First-principles data

crystal; space group; case; method; remark; V/N [A^3/atom]; experimental value
ordered Cd0.25Zn0.75S0.25Se0.75; #156; -; DFT-r2SCAN; -; 23.3; -
tantalum manganese telluride (TaMnTe4); #10; -; rVV10; -; 28.2; -
CaCl2; P42/mnm; -; DFT-r2SCAN; -; 28.5; CaCl2 (Pnnm): volume = 28.09 Å³/atom (diffraction)
hafnium selenide (Hf3Se); #63; -; DFT-HSE06; -; 20.1; -
rhombohedral InSe; -; pressure: 2 GPa; r2SCAN+D3(BJ); -; 27.8; -
Y2Sc2InN5; Immm; -; DFT-r2SCAN; -; 13.0; -
ordered Mg0.5Hg0.5Se0.75Te0.25; #160; (11-20)-plane biaxial strain: +2%; DFT-PBEsol; -; 29.7; -
TaW2Ga; P4/mmm; -; MS-PBEl; -; 15.9; -
InAlPSb; R3m; -; HISS; -; 27.0; -
TaNbP2; Pmm2; +0.75% biaxial strain in the (010) plane; PET-OMat-S (machine-learned potential); -; 16.2; -
TaNb2W3 intermetallic; #123; -; DFT-r2SCAN; -; 16.8; -
barium osmium bismuth oxide (Ba2OsBiO6); #148; ε_[1-100] = +0.75%, uniaxial; DFT-r2SCAN; not the ground state; 15.4; -